DFT results

| crystal | space group | case | experiment | theory | remark | net magnetic moment μ [μB per atom] |
|---|---|---|---|---|---|---|
| InPd4Mn3 | I4/mmm | - | - | r²SCAN | not the ground state | 1.71 |
| CuMnLi14O9 | P3 | (0001) biaxial strain, ε = +1% | - | r²SCAN+rVV10 | doubtful: the run may have ended in a false, metastable or unconverged electronic or spin state | 0.20 |
| CuFeTa2 | P4/mmm | cell parameters taken from Hf2FeCu | - | HISS | - | 0.66 |
| Cr2Co3 | I4/mmm | at 20 GPa | - | PBEsol | doubtful | 0.03 |
| Pd2Co3 | P4/mmm | - | - | r²SCAN | - | 1.31 |
| VTiO4 | I-4m2 | - | - | MS0 | - | 0.17 |
| C14H20CuF12N2O2 | P2/c | 1.5 GPa | - | PBEsol+D3 | - | 0.02 |
| AgTlCoCl4 | I-4 | spins parallel | - | PBEsol+U | - | 0.43 |
| CuNpPO | P4/nmm | - | - | SCAN+rVV10 | - | 0.76 |
| Co2MoTi3 | P-3m1 | - | - | BEEF-vdW | - | 0.05 |
| Cr6FePd5 | Immm | - | - | r²SCAN | - | 1.51 |
| Co6Ir3MoNb2 | Pmmm | (001) in-plane biaxial strain of +2.4%, no out-of-plane cell relaxation | - | r²SCAN | - | 0.37 |
| inverse Heusler Mn2CoGe | F-43m | +1.2% uniaxial strain along [110] | unstrained Mn2CoGe (F-43m): saturation moment per atom = 0.7475 μB (polycrystal, 5 K, SQUID) | PBEsol | doubtful | 0.75 |
| MnBi2Ta2O9 | Cmc21 | - | - | r²SCAN | - | 0.00 |
| Co3Mo | I4/mmm | cell parameters taken from CrCo3 | - | PBEsol | - | 0.28 |
| AlMn2Si | I4/mmm | in the ferromagnetic phase | - | LDA | - | 0.94 |